First-principles data

- CuFeGe₂Ni [No. 156]: r2SCAN (remark: the magnetic order is undecided) highest magnetic moment on any atom 2.58 μB, magnetization 0.00 T, abs(P(EF)) 0.00 %, FM stabilisation energy against the most favourable competing order -1 meV per magnetic atom
- BLaNi₄ [No. 191]: r2SCAN+rVV10 net magnetization 0.00 Bohr magnetons per atom
- CaF₆Ge [No. 148], Na-on-Ca substitution: r2SCAN+rVV10, against HSE06's band edges trap depth of the deepest defect level, relative to the nearest band edge 3.04 eV, dopant acceptor ionisation energy from the valence-band edge 3.04 eV
- Cu3Sn [Cmcm], (010) surface: RPBE sulfur adsorption energy calculated with the RPBE functional -0.834 eV
- Ru₆Tm₅U [No. 71]: r2SCAN E_form -0.57 eV atom⁻¹
- (131)-oriented BaGa₂Se₄ surface [No. 66]: r2SCAN+rVV10 surface energy σ 0.49 J/m2
- diamond-cubic germanium [No. 227]: r2SCAN K0 71 GPa [experimental value: bulk modulus 76 GPa (diamond)]
- normal spinel Mg2TiO4 [Fd-3m], no spin: r2SCAN E_form -3.16 eV atom⁻¹ [experimental value: Mg2TiO4 (Fd-3m): formation enthalpy -2164 kJ/mol (298 K)]
- Mn₆O₁₉Ra₇ [No. 12]: HSE06 theoretical band gap Eg 3.43 eV
- K2PbO3 [Cmc21]: HSE06+D3 cell volume per atom 17.7 Å³/atom [experimental value: K2PbO3 (P63/mcm): volume 15.87 Å³/atom (diffraction)]
- CoO₃₂W₈Zn₁₅ [No. 1]: r2SCAN+U E_form -1.69 eV atom⁻¹
- SbTi₁₅ [No. 187], ISPIN = 1: r2SCAN theoretical band gap Eg 0.00 eV
- Ta3W5 [Im-3m], interstitial N: r2SCAN binding energy of a single interstitial N atom 0.81 eV, change in cell volume induced by one extra nitrogen atom 7.8 Å^3, change in total magnetic moment of the cell on adding one N atom 0.00 μB
- VFe2B4 [Immm]: PBEsol, for its lowest face surface energy 2.72 J/m2, WF 5.02 eV
- FFeO₃Se [No. 14]: r2SCAN+U elongation of the equilibrium crystal shape 1.15, equilibrium morphology flatness 1.208, fraction of the Wulff shape covered by the predominant {hkl} family 29 %, surface energy weighted by Wulff facet area fractions 0.55 J/m2, E_form (5 nm NP) -1.467 eV atom⁻¹, ECS sphericity 0.90
- (100)-oriented CaMg₈Ni₄ surface [No. 139], ISPIN = 1: r2SCAN work function Φ 3.05 eV